Calculated properties

[GGA-PBEsol] tetragonal RuCuAl4 [I422]: density of states within about 0.2 eV of the Fermi energy = 0.493 states/eV per atom, elastic stiffness c11 = 144.9 GPa, elastic stiffness c12 = 149.3 GPa, elastic stiffness c13 = 62.85 GPa, elastic stiffness c33 = 183.0 GPa, elastic stiffness c44 = 45.30 GPa
[r²SCAN] rock-salt NbC, under 2.5 GPa: density of states within about 0.2 eV of the Fermi energy = 0.350 states/eV per atom, average Fermi velocity = 8.479 10⁵ m/s, ħω_p (directional average) = 7.708 eV, direction-averaged ρλ = 7.119 10⁻¹⁶ Ω m²
[r²SCAN] L12-ordered Au3Cu (remark: doubtful): density of states within about 0.2 eV of the Fermi energy = 0.244 states/eV per atom
[r²SCAN] alpha-Ti [P63/mmc]: density of states within about 0.2 eV of the Fermi energy = 0.902 states/eV per atom, average Fermi velocity = 3.158 10⁵ m/s, ħω_p (directional average) = 3.916 eV, ħω_p,ab = 3.856 eV, unscreened plasma frequency along c = 4.032 eV, direction-averaged ρλ = 11.98 10⁻¹⁶ Ω m²; vs measured: plasma energy = 2.52 eV (Drude fit by eye to infrared optical constants)
[GGA-PBEsol] rutile-type RuO2: density of states within about 0.2 eV of the Fermi energy = 0.564 states/eV per atom, ħω_p (directional average) = 3.637 eV, ħω_p,ab = 3.613 eV, unscreened plasma frequency along c = 3.685 eV, direction-averaged ρλ = 11.68 10⁻¹⁶ Ω m², (ρλ)_ab = 12.14 10⁻¹⁶ Ω m²; vs measured: plasma energy = 5.22 eV (Drude term of Drude-Lorentz fit, bulk), plasma energy = 3.16 eV (in the basal plane, for light polarised along a, at 10 K and at room temperature, from optical reflectivity, on a single crystal)
[r²SCAN] gamma''-NbNi3: density of states within about 0.2 eV of the Fermi energy = 0.387 states/eV per atom, average Fermi velocity = 4.303 10⁵ m/s
[GGA-PBE] trigonal NbTi2C3 [P-3m1]: density of states within about 0.2 eV of the Fermi energy = 0.276 states/eV per atom
[AM05] AlB2-type VB2 [P6/mmm], -0.75% [11-20] uniaxial strain: density of states within about 0.2 eV of the Fermi energy = 0.389 states/eV per atom, average Fermi velocity = 5.041 10⁵ m/s, ħω_p (directional average) = 6.192 eV, direction-averaged ρλ = 7.011 10⁻¹⁶ Ω m², strain energy E_s = 0.906 meV atom⁻¹, longitudinal stress in uniaxial tension (+) or compression (−) = -5.026 GPa
[r2SCAN+D3(BJ)] rhombohedral CdSeO3 [R-3c]: density of states within about 0.2 eV of the Fermi energy = 0.708 states/eV per atom
[WC] trigonal HgBe2P2 [P-3m1]: density of states within about 0.2 eV of the Fermi energy = 0.231 states/eV per atom
[PBE+D3] B1 LaSb, (001) in-plane biaxial strain of -1% (remark: doubtful): density of states within about 0.2 eV of the Fermi energy = 0.155 states/eV per atom
[rev-vdW-DF2] Li2PdSb [F-43m]: density of states within about 0.2 eV of the Fermi energy = 0.332 states/eV per atom, average Fermi velocity = 7.720 10⁵ m/s